SrSmCuS3 (Pnma): theory against experiment

Volume: calculated: r2SCAN meta-GGA 22.55 Å³/atom | measured: 22.40 Å³/atom (298 K, diffraction)